DFT (PBEsol) run on Ce₂O₃ [P3̄m1, No. 164], -3% equibiaxial strain in (112̄0) finished: atomic volume = 14.3 A^3/atom [experimental value: unstrained Ce2O3 (P321): volume = 15.80 Å³/atom (diffraction)]